Cu3Au-type Mn₃Ge, biaxially strained by -1% in the (001) plane | r2SCAN (remark: without LO-TO splitting) | top optical phonon 271 cm-1
In₂LaCsI₆ (space group R3), biaxially strained by +0.8% in the (0001) plane | PBEsol (remark: without LO-TO splitting) | top optical phonon 129 cm-1
Al₂GaSc₃N₆ (space group P3m1) | MACE-MPA-0 (machine-learned potential) (remark: without LO-TO splitting) | top optical phonon 701 cm-1
Ta₂Ge (space group I4/mmm) | r2SCAN (remark: without LO-TO splitting) | top optical phonon 196 cm-1
PtSrSeO₆ (space group P312), keeping the SrPtWO₆ lattice | r²SCAN+D3(BJ)-ATM (remark: without LO-TO splitting) | top optical phonon 682 cm-1
M-YTaO4 (space group C2/c) | r2SCAN (remark: without LO-TO splitting) | top optical phonon 820 cm-1; vs experiment: highest zone-centre phonon 825 cm⁻¹ (powder, Raman at room temperature)
chalcopyrite AlAgSe₂ (space group I4̄2d), external pressure of 1 GPa | PBEsol (remark: without LO-TO splitting) | top optical phonon 359 cm-1
AlYOSe₂ (space group P4/nmm) | PBEsol (remark: without LO-TO splitting) | top optical phonon 529 cm-1
AuLaSeTe (space group R3̄m) | SevenNet-l3i5 (machine-learned potential) (remark: without LO-TO splitting) | top optical phonon 163 cm-1
SnTi₂ (space group I4/mmm), applied [001]–[100] shear of +2.4% | PET-OMAD-S (machine-learned potential) (remark: without LO-TO splitting) | top optical phonon 268 cm-1
ZrAl3-type Pd3In (space group I4/mmm), +2% biaxial strain in the (100) plane | r2SCAN (remark: without LO-TO splitting) | top optical phonon 192 cm-1
Ga₃AsN₂ (space group Cmc2₁) | HSE06 (remark: without LO-TO splitting) | top optical phonon 618 cm-1
Sr4SnS5 (space group I4/mmm) | PET-OMAD-S (machine-learned potential) (remark: without LO-TO splitting) | top optical phonon 266 cm-1
GaNiTa (space group F4̄3m), biaxially strained by -2% in the (001) plane | optB88-vdW (remark: without LO-TO splitting) | top optical phonon 277 cm-1
ordered Ga₀.₅Al₀.₅P (space group P4̄m2) | r2SCAN (remark: without LO-TO splitting) | top optical phonon 440 cm-1
zincblende CdO | PBEsol (remark: without LO-TO splitting) | top optical phonon 334 cm-1; vs experiment: CdO (rocksalt, Fm-3m): highest zone-centre phonon 262 cm⁻¹ (infrared measurements)
MoFr₂OI₅ (space group I4mm), -4.5% [110] uniaxial strain | HSE06 (remark: not the ground state; without LO-TO splitting) | top optical phonon 1025 cm-1
GaAuSe₂ (space group P4₂/m), biaxially strained by -1% in the (110) plane | HSE06 (remark: without LO-TO splitting) | top optical phonon 292 cm-1
ordered Sc₂In₀.₅Al₀.₅ (space group P6̄m2) | LDA (remark: without LO-TO splitting) | top optical phonon 292 cm-1
CuSi (space group Immm), external pressure of 5 GPa | HSE06 (remark: without LO-TO splitting) | top optical phonon 458 cm-1
ordered Mg₀.₄Cd₀.₆S₀.₈Se₀.₂ (space group Imm2), keeping the Mg₂Zn₃S₄Se lattice | PBEsol (remark: without LO-TO splitting) | top optical phonon 441 cm-1
Fe2Si (space group P-3m1), +0.5% biaxial strain in the (0001) plane | PBEsol (remark: without LO-TO splitting) | top optical phonon 365 cm-1
CoGdSi (space group P4/nmm) | SevenNet-0 (machine-learned potential) (remark: without LO-TO splitting) | top optical phonon 346 cm-1
Cu₂PbO₃ (space group Cmmm), keeping the BaCu₂O₃ lattice | LDA (remark: without LO-TO splitting) | top optical phonon 629 cm-1